Calculated properties

Sn2Co4Y2La (C2/m)
functional: DFT-r2SCAN
density: 7.092 g/cm³
mean distance to the nearest neighbour: 2.561 Å
lattice constant a: 10.43 Å
lattice constant b: 4.207 Å
lattice constant c: 8.473 Å
β of the conventional cell: 95.72 °

NaCl-type indium phosphide
functional: GAM
volume: 21.7 Å³ per atom
observed: InP (F-43m): volume = 25.03 Å³/atom (diffraction)

Ni4PtPd2Mn (P4/mmm)
functional: DFT-HSE06
remark: doubtful: it includes the strain energy of another functional's geometry
energy of formation: -0.26 eV per atom

Pd3Si4 (C2/m), +2% biaxial strain in the (001) plane
functional: DFT-PBEsol
density of states within about 0.2 eV of the Fermi level: 0.327 states/eV per atom
mean in-plane stress, positive in tension: 3.481 GPa

Lu2CS (R-3m)
functional: PET-MAD-S 1.6 (machine-learned potential)
energy of formation: -1.62 eV per atom

pyrite-type nickel fluoride
functional: DFT-r2SCAN
volume: 10.0 Å³ per atom
observed: NiF2 (P42/mnm): volume = 11.11 Å³/atom (diffraction)

CdPb4S2Se3 (R-3m)
functional: r²SCAN+SOC
energy of formation: -0.58 eV per atom

YCaSeS (P4mm)
functional: DFT-HSE06
energy of formation: -2.14 eV per atom

chalcopyrite silver aluminum sulfide (I-42d)
functional: DFT-r2SCAN
mean electron mass: 0.24 electron masses

CuAlTe2 (copper aluminum ditelluride) (R3m)
functional: DFT-r2SCAN
volume: 27.5 Å³ per atom

GaZnMn4N2 (P-6m2)
functional: PET-OMat-S (machine-learned potential)
remark: without LO-TO splitting
top optical phonon: 508 cm⁻¹

Bi2TiHf3As2 (P-6m2)
functional: WC
remark: doubtful: it includes the strain energy of another functional's geometry
energy relative to the P3m1 order: 1.910 meV/atom

Ca3Ta2O3Te4 (P63)
functional: DFT-PBEsol
volume: 22.4 Å³ per atom

PbHg2SSe2 (P3m1)
functional: DFT-r2SCAN
volume: 24.5 Å³ per atom

UFe6Ge6 (P6/mmm)
functional: DFT-HSE06
remark: doubtful
volume: 14.9 Å³ per atom

Si3C2Sn (P3m1), at 4 GPa
functional: CHGNet 0.3.0 (machine-learned potential)
volume: 14.7 Å³ per atom